First-principles data

With rigid-ion Morse (force field), we obtain for hexagonal BaO (P6₃/mmc) (wurtzite-type initial configuration) a volume of 25.9 Å³/atom.
With vdW-DF2, we obtain for hexagonal Sc₄B₂SbTe (P-6m2) a density of states within about 0.2 eV of the Fermi level of 1.030 states/eV per atom.
Calculations on monoclinic SnHfO₄ (C2/c) with DD-r2SCANH yield a calculated smallest direct gap of 5.979 eV.
Calculations on tetragonal RuTi₃ (P4/mmm) with DFT-HSE06 yield a calculated band gap of 0.00 eV.
Calculations on monoclinic SnTl₂HgI₄ (C2/m) with DFT-HSE06 yield a formation energy of -0.61 eV/atom.
With DFT-PBEsol, we obtain for Bi2WO6 (Aea2) (at 6 GPa) a volume of 12.9 Å³/atom. In the lab, Bi2WO6 (Pca21) at ambient pressure shows a volume of 13.55 Å³/atom (diffraction).
Calculations on hexagonal SnRh (P6₃/mmc) with PET-OMat-S (machine-learned potential) yield a volume of 19.6 Å³/atom. As measured, SnRh (P213) has a volume of 16.92 Å³/atom (diffraction).
With r2SCAN+D3(BJ), we obtain for ZrTiS4 (P-3m1) a volume of 20.9 Å³/atom.
Calculations on SrAgO2 (C2/m) (+1.2% uniaxial strain along [001]) with DFT-PBEsol (remark: doubtful) yield a static dielectric constant of 19.1.
With DFT-PBEsol, we obtain for rhombohedral Co₃PdSi₄ (R3) a lowest optical phonon at the zone centre (negative if imaginary) of 142.7 cm⁻¹.
Calculations on tetragonal BiSr₂Br₂ (I4/mmm) with DFT-r2SCAN (remark: without LO-TO splitting) yield a highest zone-center phonon frequency of 174 cm-1.
With DFT (LDA), we obtain for rhombohedral Al₄CaAs₄Se (R3m) a calculated smallest direct gap of 1.064 eV.
With DFT-r2SCAN, we obtain for BeZn3S2Se2 (Cmm2) a static dielectric constant of 8.7.
With DFT-HSE06, we obtain for cubic Ca₃SiO₅ (P-43m) a calculated smallest direct gap of 4.926 eV.
With rVV10, we obtain for W2Mo2S7Se (P3m1) a volume of 18.9 Å³/atom.
Calculations on tetragonal ZrSiSe (P4/nmm) with DFT-PBEsol yield a bulk modulus of 108 GPa. Experiment gives ZrSiSe (P4/nmm) a bulk modulus of 80 GPa (tetragonal P4/nmm, 298 K, Birch-Murnaghan fit, B0' = 16, high-pressure synchrotron XRD).
Calculations on trigonal ordered Ga₂.₅In₁.₅N₃As (P3m1) with DFT-HSE06 yield a formation energy of -0.09 eV/atom.
Calculations on TiCu4Al (Cmmm) with HISS+SOC yield a calculated band gap of 0.00 eV.
With r2SCAN+D3(BJ), we obtain for rock-salt CdO (uniaxially strained by -0.8% along [001]) an energy relative to the unstrained cell of 0.417 meV/atom and a uniaxial stress, positive in tension of -1.303 GPa.
With EAM (force field), we obtain for ZrPd3Au2 (Cmmm) (-1% biaxial strain in the (001) plane) a volume of 17.1 Å³/atom.
Calculations on Sr2GaGe (Amm2) (on the lattice of Ca2GaGe) with SCAN yield a density of states within about 0.2 eV of the Fermi level of 0.370 states/eV per atom and a mean Fermi velocity of 3.285 10⁵ m/s.
With MACE-MPA-0+D3(BJ) (machine-learned potential), we obtain for orthorhombic Sn₂MgCaO₆ (Imm2) a shear modulus (Hill average) of 75.35 GPa, a Young's modulus (Hill average) of 196.2 GPa, a highest zone-centre vibration of the computed cell of 718.7 cm⁻¹, a Poisson's ratio (Hill average) of 0.302, a longitudinal speed of sound in a polycrystal of 6.971 km/s and a transverse speed of sound in a polycrystal of 3.715 km/s.
Calculations on tetragonal ZnBeSe₂ (I-42d) with DFT-PBEsol yield a volume of 19.4 Å³/atom.
Calculations on ZrAlC2 (P4/mmm) with DFT-PBEsol yield an elastic constant C13 of 117.0 GPa, an elastic constant C33 of 329.7 GPa, an elastic constant C44 of 87.60 GPa, a Poisson's ratio (Hill average) of 0.272, a longitudinal speed of sound in a polycrystal of 8.153 km/s and a transverse speed of sound in a polycrystal of 4.562 km/s.